DFT results

Si
functional: r2SCAN+D4
static permittivity: 11.7
experiment: static permittivity 11.4 (diamond, single crystal)

BaY2CuO5 (space group Pnma)
functional: HSE06
remark: of the electrons alone, at long wavelengths
refractive index: 2.04
birefringence: 0.0534

double perovskite Cs₂NaFeCl₆
functional: HSE06
lattice constant a: 10.448 Å
experiment: a = 10.278 Å (30 K, neutron powder diffraction)

antifluorite Li₂Te (space group Fm3̄m, cubic)
functional: GGA-PBEsol
lattice constant a: 6.458 Å
experiment: a = 6.5 Å (fluorite, X-ray diffraction)